First-principles data

When ZnAlSbTe [I212121] is calculated with r2SCAN+rVV10, the atomic volume is 29 Å³/atom.
We ran r2SCAN+rVV10 on Na3ScF6 [Ia-3] and found that its atomic volume is 14 Å³/atom. When Na3ScF6 (P21/c) is measured, the volume is 13.20 Å³/atom (diffraction).
When Sr5V3O13 [P-6] is calculated with r2SCAN+rVV10, the atomic volume is 15 Å³/atom.
When NaSr4SnSe2S2 [Pmmn] is calculated with DFT-r2SCAN, the atomic volume is 30 Å³/atom.
When KLa2Ti6Bi10 [Fmmm] is calculated with r2SCAN+rVV10, the atomic volume is 27 Å³/atom.
We ran DFT-r2SCAN on RbNdS2 [P63mc] and found that its atomic volume is 30 Å³/atom. When RbNdS2 (R-3m) is measured, the volume is 29.06 Å³/atom (293 K, diffraction).
When TiMo2Al5Si [C2] is calculated with DFT-r2SCAN, the atomic volume is 15 Å³/atom.
When Ni5Sb4O15 [P-3] is calculated with DFT-r2SCAN, the atomic volume is 11 Å³/atom.
When MnTiN2 [R-3m] is calculated with DFT-r2SCAN, the atomic volume is 10 Å³/atom.
When Ta2S [P2/c] is calculated with DFT-r2SCAN, the atomic volume is 18 Å³/atom. When Ta2S (Pbcm) is measured, the volume is 17.35 Å³/atom (diffraction).
We ran DFT-r2SCAN on Ag6Al10B [R3m] and found that its atomic volume is 16 Å³/atom.
When Si41C39 [Cm] is calculated with DFT-r2SCAN, the atomic volume is 11 Å³/atom.
When Ca5Ag12CdTe12 [C2/m] is calculated with HSEsol, the atomic volume is 26 Å³/atom.
We ran DFT-r2SCAN on Hf2Te [C2/m] and found that its atomic volume is 27 Å³/atom.
We ran DFT-r2SCAN on La3Si2O [C2/c] and found that its atomic volume is 25 Å³/atom.
We ran DFT-r2SCAN on Li2Ti4O9 [P-3c1] and found that its atomic volume is 10 Å³/atom.
When SrGeO3 [P-1] is calculated with DFT-HSE06, the atomic volume is 16 Å³/atom. When SrGeO3 (C2/c) is measured, the volume is 15.91 Å³/atom (293 K, diffraction).
When Mo2Co2BeSi [Cmcm] is calculated with DFT-r2SCAN, the atomic volume is 12 Å³/atom.
When Lu2Mg5O8 [I4/mmm] is calculated with DFT-r2SCAN, the atomic volume is 11 Å³/atom.
When Zr4WC5 [C2/m] is calculated with DFT-r2SCAN, the atomic volume is 12 Å³/atom.
When Mo2B9P13 [R3m] is calculated with DFT-r2SCAN, the atomic volume is 13 Å³/atom.
When Hf4V2O13 [C2/c] is calculated with DFT-r2SCAN, the atomic volume is 11 Å³/atom.
When IrS2 [P-1] is calculated with DFT-r2SCAN, the atomic volume is 19 Å³/atom. As measured, IrS2 (Pnma) has a volume of 16.54 Å³/atom (diffraction).
We ran r2SCANh on CuAl31As31I [R3m] and found that its atomic volume is 23 Å³/atom.
When Sc2FeRh [Fm-3m] is calculated with DFT-r2SCAN, the atomic volume is 17 Å³/atom.
We ran DFT-r2SCAN on TiNb2C2 [C2/c] and found that its atomic volume is 13 Å³/atom.
We ran DFT-r2SCAN on Ir2Ga [P2/m] and found that its atomic volume is 14 Å³/atom.
When Y3C2 [C2/m] is calculated with DFT-r2SCAN, the atomic volume is 21 Å³/atom.
We ran DFT-r2SCAN on BaSc19As13S7 [Pmmm] and found that its atomic volume is 20 Å³/atom.
When Zn2GaO3F [P41] is calculated with DFT-r2SCAN, the atomic volume is 11 Å³/atom.
We ran DFT-r2SCAN on Li15Mg3N7 [P3m1] and found that its atomic volume is 11 Å³/atom.
When Ti9O2N8 [R-3m] is calculated with DFT-PBEsol, the atomic volume is 10 Å³/atom.